alpha-Fe2O3 (space group R-3c) | r²SCAN+rVV10 (remark: in its own antiferromagnetic order) | net magnetization 0.00 Bohr magnetons per atom [experiment: saturation moment per atom = 0.002 μB (α (hematite), in a saturating field, along perpendicular to [111], weak ferromagnetic moment of canted antiferromagnet)]
Ti5Ge3 (space group P63/mcm) | r²SCAN+D4 | net magnetization 0.00 Bohr magnetons per atom
B1 manganese monoxide | r2SCAN (remark: in its own antiferromagnetic order) | net magnetization 0.00 Bohr magnetons per atom
C40 VSi2 (space group P6422) | PBE+D3 | net magnetization 0.00 Bohr magnetons per atom
inverse Heusler Fe2CoSi (space group F-43m) | LAK | net magnetization 1.57 Bohr magnetons per atom [experiment: saturation moment per atom = 1.22 μB (polycrystal, 5 K, SQUID magnetometry at 5 T)]
orthorhombic bixbyite dimanganese trioxide | r²SCAN+D4 (remark: in its own antiferromagnetic order) | net magnetization 0.00 Bohr magnetons per atom
CaTi2O4-type magnesium chromite | LAK (remark: in its own antiferromagnetic order) | net magnetization 0.00 Bohr magnetons per atom
B2 CoTi (space group Pm-3m) | vdW-DF-cx | net magnetization 0.38 Bohr magnetons per atom